Computed values

Formula & Symmetry & Case & Method & Remark & Calculated band gap [eV] & experimental value \\
\hline
CuAgSbO3 & Pc & - & hybrid DFT (HSE06) & - & 2.54 & - \\
ordered TaSn₀.₅Si₁.₅C₃ & P1 & cell parameters taken from Ge₂SnSi₃C₆ & HSEsol & - & 0.00 & - \\
InGaAsSb & P4/mmm & - & DFT (PBEsol) & - & 0.00 & - \\
ordered AlAs₀.₃₇₅Sb₀.₆₂₅ & R3m & pressure: 8 GPa & hybrid DFT (HSE06) & - & 1.01 & - \\
C₂N₂ & Pbca & pressure: 2 GPa & rev-vdW-DF2 & - & 3.97 & - \\
Ba₂PdS & Imma & - & HSE12s & - & 0.33 & - \\
SrPtZnAs₂ & I4̄m2 & - & DFT (LDA) & - & 0.00 & - \\
ordered Mg₀.₅Cd₀.₅Mn₂SSe₂ & P1 & - & hybrid DFT (HSE06) & not the ground state & 1.95 & - \\
chalcopyrite CdSiAs₂ & I4̄2d & - & hybrid DFT (HSE06) & - & 1.44 & band gap 1.6 eV \\
As & R3̄m & - & MN12-SX & - & 2.02 & As (grey amorphous): band gap 1.2 eV (300 K) \\
Zr2N2Te & Immm & - & HSE12 & - & 1.35 & - \\
ordered In₀.₅Al₂.₅BN₄ & P3m1 & - & r2SCANh & - & 2.10 & - \\
Mo2Sn3S6Se4 & P3m1 & on the lattice of V2Sn3S6Se4 & rev-vdW-DF2 & - & 0.00 & - \\
ordered PbZnSe₀.₅Te₁.₅ & P3m1 & - & r2SCANh & - & 1.17 & - \\
zircon-type LuVO₄ & - & - & PBEsol+U & - & 3.04 & band gap 3.8 eV (single crystal) \\
h-BN & - & -1.2% uniaxial strain parallel to [11̄00] & LDA (VWN) & - & 3.40 & unstrained BN (hexagonal, P63/mmc): band gap 6.4 eV (approximate) \\
ZrPdPb & F-43m & on the lattice of TiPdPb & GW (G0W0@LDA) & - & 0.59 & - \\
Au5Li & P-62m & - & DFT (r2SCAN) & - & 0.00 & - \\
Mn2FeNi2CoAl2 & P-4m2 & - & DFT (PBEsol) & - & 0.00 & - \\
VS₂ & P6̄m2 & cell parameters taken from MoS₂ & PBEsol+DMFT & - & 0.00 & - \\
Cd₆S₂Se₃Te & Pm & -0.8% uniaxial strain parallel to [001] & HSE06@PBE & - & 1.11 & - \\
LaSO & Cmce & - & PBEsol+D3(BJ) & - & 1.28 & optical gap 2.56 eV (the onset of absorption within the sulphur pairs, at an unstated temperature, by diffuse reflectance, on a powder) \\
stannite-type Cu₂HgSiTe₄ & - & +2% [100] uniaxial strain, lateral dimensions fixed & hybrid DFT (HSE06) & - & 0.76 & - \\
LaRh₂O₆ & P3̄1m & -1.2% equibiaxial strain in (101̄0) & DFT (r2SCAN) & - & 0.00 & - \\